At the DFT (LDA) level, Hf₂ZrNbO₈ (Pmm2) shows a lattice constant a of 3.526 Å, a lattice constant b of 3.527 Å, a lattice constant c of 10.07 Å, a density of 8.868 g/cm³, a mean distance to the nearest neighbour of 2.045 Å and a shortest distance from Hf to its first shell of neighbours of 2.051 Å.
At the DFT-PBEsol level, GaAl5N3P3 (Cm) (-1% biaxial strain in the (001) plane) shows a lattice constant a of 12.42 Å, a lattice constant b of 3.443 Å, a lattice constant c of 8.593 Å, a density of 3.212 g/cm³, a mean distance to the nearest neighbour of 2.051 Å and a shortest distance from P to its first shell of neighbours of 2.229 Å.
According to DFT-PBEsol, Ge₅S₂Se₃ (Immm) (at 1 GPa) has a lattice constant a of 3.846 Å, a lattice constant b of 5.448 Å, a lattice constant c of 19.24 Å, a density of 5.471 g/cm³, a mean distance to the nearest neighbour of 2.698 Å and a shortest distance from S to its first shell of neighbours of 2.665 Å.
In the lab, unstrained CuInSe2 (chalcopyrite, I-42d) shows a density of 5.65 g/cm³. In the lab, unstrained CuInSe2 (tetragonal, I-42d) shows a = 5.782, c = 11.62 Å. At the DFT-PBE level, chalcopyrite CuInSe2 (I-42d) (-1% biaxial strain in the (001) plane) shows a lattice constant a of 5.811 Å, a lattice constant c of 11.96 Å, a density of 5.533 g/cm³, a mean distance to the nearest neighbour of 2.494 Å, a shortest distance from Se to its first shell of neighbours of 2.443 Å and a longest distance from Se to its first shell of neighbours of 2.647 Å.
At the DFT-PBEsol level, MnFe2 (C2/m) (remark: doubtful) shows a lattice constant a of 4.270 Å, a lattice constant b of 2.430 Å, a lattice constant c of 6.002 Å, a density of 8.889 g/cm³, a mean distance to the nearest neighbour of 2.417 Å and a β of the conventional cell of 91.21 °.
At the DFT-PBEsol level, SrTi₂ZrO₆ (P4/mmm) shows a lattice constant a of 3.859 Å, a lattice constant c of 7.649 Å, a density of 5.402 g/cm³, a mean distance to the nearest neighbour of 2.060 Å, a shortest distance from Sr to its first shell of neighbours of 2.729 Å and a longest distance from Sr to its first shell of neighbours of 2.864 Å.
According to DFT-PBEsol, Pt₂Co₂GeSi₃ (Pm) (-2.4% biaxial strain in the (001) plane) has a lattice constant a of 5.163 Å, a lattice constant b of 3.364 Å, a lattice constant c of 6.066 Å, a density of 10.48 g/cm³, a mean distance to the nearest neighbour of 2.332 Å and a shortest distance from Co to its first shell of neighbours of 2.300 Å.
At the DFT-PBEsol level, CoAgCu₂Al₆ (P3m1) (+0.8% uniaxial strain along [0001]) shows a lattice constant a of 4.132 Å, a lattice constant c of 10.10 Å, a density of 5.069 g/cm³, a mean distance to the nearest neighbour of 2.433 Å, a shortest distance from Cu to its first shell of neighbours of 2.435 Å and a longest distance from Cu to its first shell of neighbours of 2.875 Å.
Experimentally, unstrained CdAs2O6 (P-31m) has a = 4.827, c = 4.866 Å (293 K, diffraction). According to DFT-PBEsol, CdAs₂O₆ (P3̄1m) (-1.5% biaxial strain in the (0001) plane) has a lattice constant a of 4.807 Å, a lattice constant c of 4.957 Å, a density of 5.998 g/cm³, a mean distance to the nearest neighbour of 1.890 Å, a shortest distance from O to its first shell of neighbours of 1.838 Å and a longest distance from O to its first shell of neighbours of 1.838 Å.
When unstrained GeO2 (hexagonal quartz-like, P3121) is measured, the density is 4.28 g/cm³. When unstrained GeO2 (α-quartz type, P3121) is measured, a = 4.987, c = 5.652 Å (299 K). At the DFT-PBEsol level, alpha-quartz GeO2 (P3221) (-0.75% uniaxial strain along [1-100]) shows a lattice constant a of 4.962 Å, a lattice constant c of 5.698 Å, a density of 4.269 g/cm³, a mean distance to the nearest neighbour of 1.752 Å, a shortest distance from Ge to its first shell of neighbours of 1.751 Å and a longest distance from Ge to its first shell of neighbours of 1.758 Å.
In the lab, SrS (Fm-3m) at ambient pressure shows a = 6.019 Å and a density of 3.643 g/cm³. At the DFT-r2SCAN level, NaCl-type SrS (at 4.5 GPa) shows a lattice constant a of 5.901 Å, a density of 3.869 g/cm³, a mean distance to the nearest neighbour of 2.950 Å, a shortest distance from Sr to its first shell of neighbours of 2.950 Å, a longest distance from Sr to its first shell of neighbours of 2.950 Å and a change in volume of -7.066 %.
According to DFT (LDA), SnSi₅ (C2/m) (-1.5% biaxial strain in the (100) plane) has a lattice constant a of 13.18 Å, a lattice constant b of 3.887 Å, a lattice constant c of 11.03 Å, a density of 3.356 g/cm³, a mean distance to the nearest neighbour of 2.356 Å and a shortest distance from Si to its first shell of neighbours of 2.286 Å.
According to DFT-PBEsol, Pb₂SnTiO₆ (I4mm) has a lattice constant a of 5.657 Å, a lattice constant c of 8.084 Å, a density of 8.690 g/cm³ and a mean distance to the nearest neighbour of 2.076 Å.
At the DFT-PBEsol level, Co₃Mn₂S₂ (R3̄m) (-1.5% biaxial strain in the (0001) plane) shows a lattice constant a of 4.949 Å, a lattice constant c of 12.06 Å, a density of 6.832 g/cm³, a mean distance to the nearest neighbour of 2.217 Å, a shortest distance from Mn to its first shell of neighbours of 2.453 Å and a longest distance from Mn to its first shell of neighbours of 2.474 Å.
According to DFT (LDA), Ba2ZrPbO6 (P4/mmm) has a lattice constant a of 5.930 Å, a lattice constant c of 4.214 Å, a density of 7.499 g/cm³ and a mean distance to the nearest neighbour of 2.253 Å.
At the DFT-r2SCAN level, SrPdGa₃ (Cmcm) shows a lattice constant a of 6.429 Å, a lattice constant b of 10.42 Å, a lattice constant c of 6.012 Å, a density of 6.649 g/cm³, a mean distance to the nearest neighbour of 2.671 Å and a shortest distance from Pd to its first shell of neighbours of 2.515 Å.
At the rev-vdW-DF2 level, GaB₃N₂As₂ (Pmm2) (at 4 GPa) shows a lattice constant a of 3.166 Å, a lattice constant b of 5.909 Å, a lattice constant c of 5.486 Å, a density of 4.531 g/cm³, a mean distance to the nearest neighbour of 1.628 Å and a mean distance from the Ga site to its 2 nearest neighbours of 1.806 Å.
When unstrained NaNbN2 (R-3m) is measured, a = 3.144, c = 16.942 Å (single crystal, single-crystal diffraction). At the DFT-r2SCAN level, NaNbN₂ (R3̄m) (-1% uniaxial strain along [1-100]) shows a lattice constant a of 3.103 Å, a lattice constant c of 16.87 Å, a density of 5.064 g/cm³, a mean distance to the nearest neighbour of 2.192 Å, a shortest distance from N to its first shell of neighbours of 2.097 Å and a longest distance from N to its first shell of neighbours of 2.109 Å.
According to DFT-PBEsol, Hf₄ZrN₅ (R3̄m) (-1% biaxial strain in the (0001) plane) has a lattice constant a of 3.152 Å, a lattice constant c of 39.37 Å, a density of 12.87 g/cm³, a mean distance to the nearest neighbour of 2.232 Å, a shortest distance from N to its first shell of neighbours of 2.209 Å and a longest distance from N to its first shell of neighbours of 2.285 Å.
At the PBE+U level, EuPd₂Zn₂Al (P6/mmm) shows a lattice constant a of 9.404 Å and a lattice constant c of 4.406 Å.
At the DFT-PBEsol level, Fe₅Co₄Ni (P4/mmm) shows a lattice constant a of 2.819 Å, a lattice constant c of 13.81 Å, a density of 8.685 g/cm³, a mean distance to the nearest neighbour of 2.421 Å, a shortest distance from Co to its first shell of neighbours of 2.410 Å and a longest distance from Co to its first shell of neighbours of 2.819 Å.
When SrCd (Pm-3m) is measured, a = 4.011 Å (CsCl type). According to DFT-PBE, CsCl-type SrCd has a lattice constant a of 4.071 Å, a density of 4.923 g/cm³ and a mean distance to the nearest neighbour of 3.526 Å.
According to PBE+D3(BJ), HfSnSSe3 (P3m1) has a lattice constant a of 3.743 Å, a lattice constant c of 12.06 Å, a density of 6.426 g/cm³, a mean distance to the nearest neighbour of 2.650 Å, a shortest distance from S to its first shell of neighbours of 2.553 Å and a longest distance from S to its first shell of neighbours of 2.553 Å.
At the DFT-r2SCAN level, SnGe4SeTe4 (Cm) (-2% biaxial strain in the (010) plane) shows a lattice constant a of 7.638 Å, a lattice constant b of 4.238 Å, a lattice constant c of 16.94 Å, a density of 6.084 g/cm³, a mean distance to the nearest neighbour of 2.755 Å and a shortest distance from Te to its first shell of neighbours of 2.772 Å.